Task: estimate the rVV10 result for Sn2Pb3SeTe4 (space group R3m).
Answer: calculated lowest direct bandgap 0.392 eV

Q: What does HSE06 hybrid DFT give for alpha-GeSe (space group Pnma) (-1.5% biaxial strain in the (001) plane)?
A: The calculated lowest direct bandgap is 1.424 eV.
Measurements on unstrained GeSe (orthorhombic layered, Pnma) find a smallest direct gap of 1.21 eV (300 K, photoreflectance).